Computed values

ScAl3N4 (space group P3m1, trigonal), lattice parameters set to GaAl3N4 values by HSE → theoretical E_g 4.3 eV
TlHClF (space group Ima2, orthorhombic) by HSE → theoretical E_g 3.7 eV
InCuO (space group Cmme), at 15 GPa by GGA-PBE → theoretical E_g 0.0 eV
SbPN2Cl4 (space group Cm, monoclinic), lattice parameters set to BiPN2Cl4 values by HSE06@PBE → theoretical E_g 3.8 eV
B2PSb (space group P3m1, trigonal) by r²SCAN → theoretical E_g 0.5 eV
PbSiP2 (space group R3m, rhombohedral), +1.6% biaxial strain parallel to (0001) by HSE → theoretical E_g 1.0 eV
AlRuO3 (space group Pm-3m, cubic) by GGA-PBEsol (remark: not the ground state) → theoretical E_g 0.0 eV
SnSi2C3 (space group Imm2, orthorhombic) by PBE0 → theoretical E_g 2.6 eV
YPaO4 (space group I4_1/amd, tetragonal) by HSE → theoretical E_g 4.5 eV
WMoO6 (space group P4/mmm, tetragonal), P = 6 GPa by GGA-PBE → theoretical E_g 0.2 eV
SnHfO2S (space group P4/mmm, tetragonal) by GLLB-SC → theoretical E_g 1.4 eV
ScInO3 (space group R32, rhombohedral), P = 6 GPa by DFT-LDA → theoretical E_g 3.0 eV
Li8SiGeO8 (space group Amm2, orthorhombic) by PBEsol+U → theoretical E_g 4.3 eV
Li4InH4 (space group I4/m, tetragonal) by GGA-PBEsol → theoretical E_g 0.0 eV
Nb2TiVS8 (space group Cm, monoclinic), +3% biaxial strain parallel to (001) by GGA-PBE → theoretical E_g 0.0 eV
In2SeS (space group P-3m1), P3m1 order with 0% unlike pairs by HSE06@PBE → theoretical E_g 1.2 eV
GaAlBN3 (space group P3m1, trigonal) by GW (G0W0 from PBE) → theoretical E_g 4.0 eV
ReSSe (space group P3m1, trigonal) by HSE03 → theoretical E_g 0.0 eV [expt.: ReSSe (alloy, P-1): optical gap = 1.39 eV (exciton peak in optical absorption)]
strontium magnesium tungstate (Sr2MgWO6) (space group I4/m, tetragonal), +1.6% [001] uniaxial strain, lateral dimensions fixed by HSE06@PBE → theoretical E_g 4.8 eV [expt.: unstrained Sr2MgWO6 (I4/m): band gap = 3.6 eV (powder, diffuse reflectance)]
CsKHCl (space group P4mm, tetragonal), -1.2% strain applied along the [001] axis by GW (G0W0 from PBE) → theoretical E_g 5.3 eV
RuIrO4 (space group P-42_1m, tetragonal), +1.5% biaxial strain parallel to (110) by GGA-PBEsol → theoretical E_g 0.0 eV
BiSbSe3 (space group Cm, monoclinic) by HSE (remark: doubtful: the step to a band edge, which was taken from another method's bands, may not hold here) → theoretical E_g 0.6 eV
α-quartz silicon dioxide (space group P3_221, trigonal), +1% strain applied along the [0001] axis by AM05 → theoretical E_g 5.8 eV [expt.: unstrained SiO2 (quartz, P3121): band gap = 9.0 eV (approximate)]
In3Ga2Sb4As (space group Imm2) by GGA-PBEsol → theoretical E_g 0.0 eV
CdSe (space group P63mc), on the lattice of CdS by HSE06@PBE → theoretical E_g 1.8 eV [expt.: unstrained CdSe (P63mc): band gap = 1.7 eV (bulk)]
GaAlN2 (space group Pm, monoclinic), -2.4% biaxial strain parallel to (010) by revPBE+D3(BJ) → theoretical E_g 3.2 eV
ZrPtS2Se2 (space group P-3m1, trigonal), +2.25% shear deformation between [1-100] and [11-20] by PBE+D3(BJ) → theoretical E_g 0.0 eV
selenium (Se) (space group P3_121, trigonal), +2% strain applied along the [11-20] axis by DFT-LDA → theoretical E_g 0.3 eV [expt.: unstrained Se (P3121): band gap = 1.8 eV (0 K)]
TiO2 (space group P42/nmc), on the lattice of ZrO2 by HSEsol → theoretical E_g 3.1 eV [expt.: TiO2 (TiO2(B)): band gap = 3.0 eV (n-type)]
MoSeTe (space group P-6m2), +0.5% biaxial strain in the (0001) plane by r2SCAN+rVV10 → theoretical E_g 0.6 eV
ZrTi3O8 (space group Cm, monoclinic) by GGA-PBE → theoretical E_g 2.3 eV
InGaS2, sheet, +2% biaxial strain in its plane by WC → theoretical E_g 1.3 eV